compound; symmetry; theory; calculated band gap Eg [eV]; expt.
BiI; Fm-3m; HSE; 0.0; BiI (C2/m): band gap 0.12 eV (at 316 K, by angle-resolved photoemission, on a single crystal)